Simulation summary

Task: estimate the GW (G0W0 from PBEsol) result for Sr2TlAsI2 (P-6m2, hexagonal) (under biaxial strain of +1.5% in the (0001) plane).
Answer: calculated minimum direct energy gap 1.337 eV

Q: What does DFT (r2SCAN) give for In2AlSb3 (I-4m2, tetragonal) (+1% equibiaxial strain in (001), other strain components zero)?
A: The calculated minimum direct energy gap is 0.489 eV.

Q: What does hybrid DFT (HSE06) give for NaTaO3 (R3c, rhombohedral)?
A: The calculated minimum direct energy gap is 4.161 eV.
In the lab, NaTaO3 (orthorhombic, Pnma) shows a band gap of 4.1 eV (direct).

Q: What does hybrid DFT (HSE06) give for a 2D slab of ScGe2SbSe5 (+1.5% equibiaxial in-plane strain)?
A: The calculated minimum direct energy gap is 0.955 eV.

Task: estimate the PBE0@PBE result for ordered Sn0.5GeSi1.5N4 (Pm, monoclinic) (under biaxial strain of +3.6% in the (001) plane).
Answer: calculated minimum direct energy gap 4.390 eV

Q: What does hybrid DFT (HSE06) give for BaPbTi2O6 (Fm-3m, cubic)?
A: The calculated minimum direct energy gap is 3.224 eV.

Q: What does HSE06@PBE give for Be4TeO7 (F-43m) (-1.5% biaxial strain in the (111) plane, other dimensions held)?
A: The calculated minimum direct energy gap is 3.536 eV.

Task: estimate the DFT-PBE result for Ba2LaNbO6 (C2/m, monoclinic) (ε_[001] = +1.5%, uniaxial).
Answer: calculated minimum direct energy gap 3.187 eV

Q: What does DFT (r2SCAN) give for wurtzite-derived ZnSiN2 (ε_[100] = +1.5%, uniaxial)?
A: The calculated minimum direct energy gap is 4.175 eV.

Task: estimate the hybrid DFT (HSE06) result for WPbSi2O8 (Pm, monoclinic).
Answer: calculated minimum direct energy gap 2.017 eV

Q: What does PW91 give for Li4SrSe2Br2 (P4/mmm) (-0.75% uniaxial strain along [110])?
A: The calculated minimum direct energy gap is 2.712 eV.

Q: What does GW (G0W0 from PBEsol) give for HfSnO4 (P-4m2) (at 20 GPa)?
A: The calculated minimum direct energy gap is 3.978 eV.

Task: estimate the r2SCAN+D3(BJ) result for BAl3P2As2 (P3m1, trigonal).
Answer: calculated minimum direct energy gap 0.979 eV

Task: estimate the DFT (r2SCAN) result for a 2D slab of WSe2.
Answer: calculated minimum direct energy gap 1.646 eV

Task: estimate the SCAN result for ordered MgS0.75Te0.25 (Pm, monoclinic) (ε_[010] = +2.25%, uniaxial).
Answer: calculated minimum direct energy gap 2.831 eV

Task: estimate the HSE06@PBE result for LiBr (Fm-3m, cubic) (at the lattice parameters of LiCl).
Answer: calculated minimum direct energy gap 7.287 eV
When unstrained LiBr (NaCl structure, Fm-3m) is measured, the band gap is 7.95 eV.

Q: What does GW (G0W0 from PBE) give for Al2CO (P-6m2, hexagonal)?
A: The calculated minimum direct energy gap is 3.271 eV.

Q: What does PBE0@PBE give for GaAl5As6 (Pmm2, orthorhombic) (ε_[010] = +2%, uniaxial)?
A: The calculated minimum direct energy gap is 2.554 eV.

Task: estimate the DFT-PBE result for YSc2AlN4 (Pmm2).
Answer: calculated minimum direct energy gap 0.351 eV

Task: estimate the HSE06@PBE result for h-BN (P63/mmc) (+3% uniaxial strain along [1-100]).
Answer: calculated minimum direct energy gap 4.714 eV
Experimentally, BN (hexagonal (h-BN), P63/mmc) has a smallest direct gap of 6.4 eV (film, 300 K, photocurrent spectroscopy).

Task: estimate the GLLB-SC result for PbZn3Se2Te2 (Pm).
Answer: calculated minimum direct energy gap 1.591 eV

Task: estimate the HSE06@PBE result for TaO2F (P4/mmm) (-1.5% uniaxial strain along [110]).
Answer: calculated minimum direct energy gap 4.293 eV
Measurements on unstrained TaO2F (perovskite-type with empty A site, Pm-3m) find a band gap of 4.1 eV (powder, diffuse reflectance).

Q: What does HSEsol give for ordered CdS0.25Se0.5Te0.25 (Pm, monoclinic)?
A: The calculated minimum direct energy gap is 1.230 eV.

Q: What does hybrid DFT (HSE06) give for MgCl2 (Pnnm, orthorhombic)?
A: The calculated minimum direct energy gap is 6.409 eV.
In experiments on MgCl2 (R-3m), the band gap is 9.2 eV.